1. tetragonal TlF (P4/nmm): PBE energy of formation -1.73 eV per atom [lab value: TlF (Pbcm): formation enthalpy = -325 kJ/mol (298 K)]
2. trigonal CaYSnN3 (P3m1): r2SCAN calculated band gap 2.11 eV
3. marcasite-type MnSb2: r2SCAN+rVV10 largest atomic moment 3.73 μB, magnetisation 0.00 T, size of the spin polarisation at Fermi level 0.0 %, lead of parallel spins over the best other order -62 meV per magnetic atom [lab value: ordered moment = 2.7 μB (for Mn, 4 K, powder neutron diffraction)]
4. trigonal Nb3SeCl7 (P3m1): r2SCAN+rVV10 volume 22.9 Å³ per atom
5. monoclinic CoAuSe2Br4 (C2/c): HSE06 calculated band gap 1.61 eV
6. orthorhombic AcIr2Be2 (Fddd): PBE volume 17.6 Å³ per atom
7. half-Heusler MgCuSb: PBE net moment 0.00 μB per atom
8. hexagonal Pt2ZrGa (P6_3/mmc): PBE density 13.02 g/cm³, energy above competing phases -42 meV/atom, cohesive energy 5.96 eV/atom, states at Fermi level 0.57 per eV per atom